Simulation summary

GGA-PBEsol gives a (010)-oriented surface of InSb$_{2}$Se in P$\bar{1}$ (14.0-Å-thick slab) an ionization energy of 4.8 eV.
HSE predicts that a nanosheet of CaTlTeI (remark: doubtful) has an ionization energy of 6.4 eV.
HSE predicts that a (110)-oriented surface of RbInPo in Cmcm (8.9-Å-thick slab) has an ionization energy of 4.3 eV.
r²SCAN+rVV10 predicts that a (010)-oriented surface of manganese tantalum oxide (Mn$_{2}$Ta$_{2}$O$_{7}$) in C2/m (8.9-Å-thick slab) (remark: not the ground state) has an ionization energy of 5.7 eV.
HSEsol predicts that a (010)-oriented surface of calcium aluminum bismuth oxide (Ca$_{2}$AlBiO$_{6}$) in P2$_{1}$/c (11.1-Å-thick slab) has an ionization energy of 6.9 eV.
r²SCAN gives a (11$\bar{2}$0) thin film of rubidium potassium beryllium arsenide (Rb$_{2}$K$_{2}$BeAs$_{2}$) (≈8-Å-thick layer, indices in the ordered crystal's lattice basis) an ionization energy of 2.7 eV.
PBEsol+D3(BJ) predicts that a nanosheet of BiSbSeTe$_{2}$ in R3m (3-layer-thick film) (remark: doubtful) has an ionization energy of 5.6 eV.
HSE06@PBE gives a nanosheet of 2H-WS$_{2}$ (3-layer-thick film) an ionization energy of 5.4 eV. In the lab, WS2 (R3m) shows an ionisation energy of 5.74 eV (film, 1 layer).
DFT-LDA predicts that the (010) surface of Y2SSe2 in Immm (5.6 Å film) has an ionization energy of 5.9 eV.
rSCAN predicts that a (110)-oriented surface of antifluorite Mg$_{2}$Ge in Fm$\bar{3}$m (13.5-Å-thick slab) has an ionization energy of 4.1 eV.
HSEsol gives a sheet of H3OBr in R3m (1 layer) (remark: doubtful) an ionization energy of 8.6 eV.
HSE predicts that a nanosheet of ordered PtS$_{0.5}$Se$_{1.5}$ (remark: doubtful) has an ionization energy of 6.4 eV.
MGGAC predicts that a (001)-oriented surface of intermetallic BaNiSn in P2$_{1}$3 (3.4-Å-thick slab) has an ionization energy of 3.4 eV.
DFT-LDA predicts that a (11$\bar{2}$0)-oriented surface of CdInSbS in R3m (6.6-Å-thick slab) has an ionization energy of 5.3 eV.
TASK gives a nanosheet of Ge$_{2}$PtSe$_{2}$Te$_{2}$ in C2/m (1-layer) an ionization energy of 5.7 eV.
HSE predicts that the (110) surface of Cd2OTe in I-42d (8.2 Å film) has an ionization energy of 5.7 eV.
r²SCAN gives the (001) surface of Sc2TiO5 in Cmcm (10.0 Å film) an ionization energy of 7.7 eV.
GGA-PBEsol gives a (100)-oriented surface of LaBS$_{3}$ in P2$_{1}$/m (10.0-Å-thick slab) an ionization energy of 5.5 eV.
HSE gives the (11-20) surface of Ga3AlP2Sb2 in P3m1 (8.2 Å film) an ionization energy of 5.4 eV.
PBEsol+D3(BJ) predicts that a nanosheet of orange HgI$_{2}$ in I4$_{1}$/amd (1-layer) has an ionization energy of 6.4 eV.
HSE predicts that a (010)-oriented surface of ordered Bi$_{2}$S$_{1.5}$Se$_{1.5}$ in Pmc2$_{1}$ (11.5-Å-thick slab) has an ionization energy of 6.0 eV.
r²SCAN gives a (001)-oriented surface of cesium manganese tin telluride (Cs$_{2}$MnSnTe$_{4}$) in Fddd (12.7-Å-thick slab) an ionization energy of 4.4 eV.
r²SCAN predicts that the (010) surface of InGa2P2Sb in Cm (4.1 Å film) has an ionization energy of 5.5 eV.
HSE gives a (010)-oriented surface of rubidium strontium tantalum oxide (RbSr$_{2}$TaO$_{5}$) in Immm (6.2-Å-thick slab) an ionization energy of 5.5 eV.